DFT results

[CHGNet 0.3.0 (machine-learned potential)] VGe3 in Pm-3n, +1.5% uniaxial strain along [111]: volume = 16.4 Å3/atom
[PET-OMat-S (machine-learned potential)] ordered Ta₀.₅Nb₀.₅Al₃ in C2/m: volume = 16.0 Å3/atom
[DFT (LDA)] VPtS4 in P2/m: volume = 16.8 Å3/atom
[DFT-PBE] AsTaO₄ in Cmmm: volume = 12.4 Å3/atom
[Stillinger-Weber (force field)] ordered CdS₀.₇₅Se₀.₂₅ in Pm: volume = 25.5 Å3/atom
[PET-OMAD-S (machine-learned potential)] CdZn₅S₃Te₃ in P3m1: volume = 24.3 Å3/atom
[AM05] ordered Si₀.₂₅Ge₀.₇₅ in P-6m2, +2% uniaxial strain along [1-100]: volume = 22.6 Å3/atom
[DFT-PBEsol] ordered AlP₀.₂₅Sb₀.₇₅ in Pmm2: volume = 26.8 Å3/atom
[PET-OMat-S+D3(BJ) (machine-learned potential)] HfSnS₂Se₂ in P2/m, -1.5% biaxial strain in the (100) plane: volume = 23.2 Å3/atom
[DFT-PBEsol] CaTiCd4Sb4 in P2/m, +1.2% uniaxial strain along [010]: volume = 26.0 Å3/atom
[DFT-PBE] InBi₅ in P-62m: volume = 31.9 Å3/atom
[DFT-PBEsol] rutile-type silicon(IV) oxide, at 12 GPa: volume = 7.7 Å3/atom; vs experimental value: SiO2 (P42/mnm) at ambient pressure: volume = 7.75 Å³/atom (diffraction)
[DFT-PBE] PbCd5Se6 in P3m1, +2.4% biaxial strain in the (0001) plane: volume = 32.2 Å3/atom
[SevenNet-l3i5 (machine-learned potential)] FeCoC₂O₆ in R-3, -1.6% biaxial strain in the (0001) plane: volume = 9.8 Å3/atom
[DFT (LDA)] Ge2SbGaSe5 in P3m1: volume = 22.1 Å3/atom
[SCAN] Sn3Si in P3m1, -1% biaxial strain in the (0001) plane: volume = 30.5 Å3/atom